Formula	Symmetry	System	Method	V/N [Å³ per atom]	experiment
Mn3PtN antiperovskite	-	-	r2SCAN	12.7	volume = 12.53 Å³/atom (diffraction)
CsCo2O4	I-4	-	HSE06	19.4	-
Cu2NiO4	C2/c	-	r2SCAN+U	9.7	-
NaCuZrS3	Pnma	-	r2SCAN	19.6	-
Lu2YCo6	R-3m	no spin	r2SCAN	14.2	-
NaIr2B2	Fddd	-	r2SCAN	14.3	-
CoH3TeO6	P63	-	r2SCAN+rVV10	9.2	-
K3Cu3Mn2O10	Cm	-	r2SCAN+U	12.8	-
Ba2Fe(CN)6	P-3	-	r2SCAN+rVV10	14.9	-
Zr2Be	I4/mmm	-	PBE	18.5	-
CaLu2Se4	C2/m	-	HSEsol	27.0	-
LiCo2Ge	Fm-3m	-	r2SCAN	10.8	volume = 11.41 Å³/atom (diffraction)
BaLaTe2	R-3m	-	PBE	38.3	-
CsInSnTe4	I-4	-	r2SCAN+rVV10	44.0	-
sodium yttrium fluoride	I41/amd	-	HSE06	13.2	-
Cs3Mn2O8	R-3m	-	r2SCAN	19.7	-
ThFe2Br	P-3m1	-	r2SCAN+rVV10	22.6	-
trirutile iron tellurate	-	-	r2SCAN+U	10.8	volume = 10.69 Å³/atom (diffraction)
MgBe2H6	C2/m	-	HSE06	8.3	-
Li2HgSb	P4/nmm	-	r2SCAN	20.6	-
ZnAlSbTe	Pmc21	-	r2SCAN+rVV10	28.7	-
BaZnSn	P-6m2	-	r2SCAN	31.7	BaZnSn (P63/mmc): volume = 31.37 Å³/atom (diffraction)
Fe9Co4Si3	P-43m	-	r2SCAN	10.9	-
Na2NiTiO4	P2/c	-	r2SCAN	10.4	-
CoSbAs	Cc	-	r2SCAN	17.7	-
SrMg2Hf3N6	P-3m1	-	r2SCAN	12.2	-
Cs2AgGaF6	R-3m	-	r2SCAN	18.0	-
MgTa2S6	C2/m	-	r2SCAN	18.2	-
Ba3Bi2CrO3	P-6m2	-	r2SCAN	26.3	-
gold(I) oxide	Fd-3m	spin-unpolarized	PBE	34.8	-
Li2MgSi	F-43m	-	PBE	16.2	-
Mo3B2Se9	P-62m	-	r2SCAN+D4	21.2	-